First-principles data

TmLuF6 (P-6); r²SCAN; mass density 7.54 g/cm^3; decomposition energy ΔEd (compound minus competing phases) 13 meV atom⁻¹
BaUO3 (No. 221); r²SCAN; maximum local magnetic moment 1.62 μB; magnetization 0.26 T; spin polarization ratio at the Fermi energy (absolute value) 100 %; ferromagnetic stabilization energy relative to the lowest competing magnetic order 6.7 meV per magnetic atom
KCu2NbS4 (No. 111); HSEsol; mean atomic volume 27.8 Å³ per atom
Sc2ZrSi2 (No. 127); r²SCAN; mean atomic volume 19.2 Å³ per atom
Li2RuCuAs2 (P-4m2), no spin; r²SCAN+rVV10; mean atomic volume 15.3 Å³ per atom
Bi2Mn5O12 (No. 148); r²SCAN (remark: the magnetic order is undecided); maximum local magnetic moment 3.88 μB; magnetization 0.34 T; ferromagnetic stabilization energy relative to the lowest competing magnetic order -28 meV per magnetic atom
Fr2TlScCl6 (No. 225); HSEsol; magnetization M 0.00 μB/atom
Pb2CdO2Br2 (No. 36); r²SCAN+rVV10; magnetization M 0.00 μB/atom
Mn4FeGe (No. 141); r²SCAN; maximum local magnetic moment 3.45 μB; magnetization 0.00 T; spin polarization ratio at the Fermi energy (absolute value) 0.0 %; ferromagnetic stabilization energy relative to the lowest competing magnetic order -163 meV per magnetic atom
CsNaSnSe3 (No. 63), gap: HSE06, wavelength: 589, thickness: 500; an independent-particle absorption spectrum (r²SCAN+rVV10, shifted to HSE06's gap); theoretical offset of the absorption edge above Eg 0.21 eV; difference in optical absorption threshold between polarizations 0.72 eV; α(589 nm) 3.90 per μm; theoretical maximum solar cell efficiency for a film 500 nm thick 24.5 %; index of refraction n for 589 nm light 2.37; Δn at 589 nm 0.401
KCr(SeO4)2 (C2/m); r²SCAN; mean atomic volume 14.6 Å³ per atom
TaNb2ReOs2 (No. 123), spin polarization neglected; r²SCAN; theoretical bandgap 0.00 eV
Ba3Pd2Ag4Ge6 (No. 139); r²SCAN; magnetization M 0.00 μB/atom
TlSbO3 (I213); r²SCAN+rVV10; ΔEf -1.33 eV atom⁻¹
KPdTe (No. 51); r²SCAN+rVV10; ΔEf -0.56 eV atom⁻¹
BaCu8P4 (No. 87); PBE; mean atomic volume 15.6 Å³ per atom [experiment: volume = 15.49 Å³/atom (diffraction)]